Crystal, Space group, System, lab value, Theory, Remark, Result
Ga3PN2, P-1, -, -, GGA-PBEsol, -, ΔE_f -0.13 eV per atom
FeB-type TiSi, "Pnma, No. 62", -, -, GGA-PBEsol, -, N(E) within ~0.2 eV of E_F 0.295 states/eV per atom
monoclinic Hf₄AuCu, "C2/m, No. 12", "(100) surface, 22.9 Å thick film", -, revPBE, -, N(E) within ~0.2 eV of E_F 0.993 states/eV per atom
IrAgCuAl9, P4mm, "neutral Al vacancy (next to 8 Al and 4 Ir), 24-atom cell, from the pure elements", -, GGA-PBE, doubtful: it includes the strain energy of another functional's geometry, formation energy 0.09 eV
CuPt-ordered In₂PAs, -, "Si atom occupying an In lattice site (next to 3 As and 1 P), substituted fraction x = 1/14", -, PET-OMat-S (machine-learned potential), -, substitution energy E_sub 0.40 eV
WZrSi2, -, "(010) film, about 10 Å thick (on the ordered crystal's own axes), with V for the outermost Zr", -, GGA-PBE, -, N(E) within ~0.2 eV of E_F 0.939 states/eV per atom; degree of spin polarisation around E_F 12.36 %; largest single-site spin moment (m_max) 1.177 Bohr magnetons
trigonal InAlAsSb, "P3m1, No. 156", "(112̄0) surface, 13.0 Å thick film", -, r2SCAN meta-GGA, -, CBM depth below vacuum 4.03 eV
rhombohedral RbYF₄, "R3̄m, No. 166", "Zr atom occupying an Y lattice site, substituted fraction x = 1/4", -, GGA-PBEsol, -, calculated widest DOS gap near the Fermi level E_F 6.465 eV; calculated HOMO-LUMO gap 0.000 eV
monoclinic Al₆S₇, "P2₁/m, No. 11", -, -, GGA-PBEsol, -, mean nearest-neighbour (NN) distance of aluminum for a coordination number of 4 2.461 angstrom
trigonal AuInTe₂, "P3m1, No. 156", "Zr atom occupying an In lattice site, substituted fraction x = 1/9", -, vdW-DF2, -, N(E) within ~0.4 eV of E_F 0.289 states/eV per atom
Bi₂Sb₂Se₅S, -, two-dimensional crystal, -, GLLB-SC, -, calculated band gap 1.26 eV
rutile GeO₂, -, "(100) surface, 6.6 Å thick film", -, DFT-LDA, -, ionization potential 8.75 eV
antifluorite Na₂Se, "Fm3̄m, No. 225", -, volume = 26.31 Å³/atom (diffraction), revPBE, -, volume 27.9 Å³ per atom
trigonal MgCdSTe, "P3m1, No. 156", "(112̄0) surface, 4.3 Å thick film", -, SevenNet-0 (machine-learned potential), -, surface energy per unit area 0.20 J m-2
rutile-type IrO₂, -, "Br atom occupying an O lattice site, substituted fraction x = 1/16", -, SevenNet-l3i5 (machine-learned potential), -, substitution energy E_sub 3.70 eV
monoclinic MoRuNi, "C2/m, No. 12", "(100) surface, 9.3 Å thick film", -, r2SCAN+rVV10, doubtful: it includes the strain energy of another functional's geometry, surface energy per unit area 2.85 J m-2